crystal  space group  system  functional  volume [Å³/atom]  expt.
AuCa2Sb  I4/mmm  -  DFT (LDA)  24.3  -
GaKS2  I4/mcm  -  HISS  23.2  -
Cd3S4Zn  Pmm2  -  DFT-PBEsol  23.2  -
AlMoSi  Fdd2  -  DFT (LDA)  13.9  -
N4SiSnZn2  I-4  -  DFT-r2SCAN  11.8  -
Ge8Pb3Si  P1  -  DFT-r2SCAN  26.7  -
MnV2  I4/mmm  -1% biaxial strain in the (110) plane  DFT-HSE06  11.8  -
Al4IrMo2Ru5  I4/mmm  -  DFT-r2SCAN  13.7  -
rutile-type IrO2  -  -  revTPSS  10.8  volume = 10.68 Å³/atom (diffraction)
Hg2Mg2SeTe3  P-4m2  -  DFT-HSE06  33.0  -
Al5AsNb3  C2  -  DFT (LDA)  16.0  -
Ag2InSb2Sn  R3m  -  PET-OMat-S (machine-learned potential)  26.4  -